| formula | symmetry | theory | result | lab value |
|---|---|---|---|---|
| hcp Li | P63/mmc, no. 194 | r²SCAN | plasma frequency 6.65 eV; rms Fermi velocity 8.78 ×10⁵ m/s; resistivity times mean free path 10.1 ×10⁻¹⁶ Ω m²; lowest plasma frequency 6.63 eV; highest plasma frequency 6.68 eV; resistivity times mean free path along best axis 9.97 ×10⁻¹⁶ Ω m² | Li (Im-3m): plasma energy 6.4 eV (by fitting optical data) |
| HgKRbF6 | P3m1, no. 156 | r²SCAN | mean spins with what they induce (Hg) 2 μB | - |
| Cs5InPb8 | R-3m | r²SCAN | mean Bader basin volume (Cs) 43.6 Å³; mean Bader basin volume (In) 31.6 Å³; mean Bader basin volume (Pb) 47.4 Å³ | - |
| BiZn2Au10 | Fmmm, no. 69 | r²SCAN | energy of formation -0.03 eV per atom | - |
| Zn3LaAs3 | P63/m, no. 176 | r²SCAN+rVV10 | mean Bader charge (La) 1.68 e; mean Bader charge (Zn) 0.51 e; mean Bader charge (As) -1.07 e | - |
| Zn2BaAs2 | Fddd, no. 70 | r²SCAN+rVV10 | electron density of states mass 0.38 m_e; effective density of conduction states at 300 K 6e+18 per cm³; distance to the next conduction band 0.86 eV; hole mass 0.47 m_e; hole density of states mass 0.72 m_e; effective density of valence states at 300 K 1.5e+19 per cm³ | - |
| GaPt4Pd4 | I4/mmm, no. 139 | r²SCAN | volume 14.9 Å³ per atom | - |
| Y2MgPd2 | Immm | r²SCAN | resistivity times mean free path along worst axis 24.8 ×10⁻¹⁶ Ω m² | - |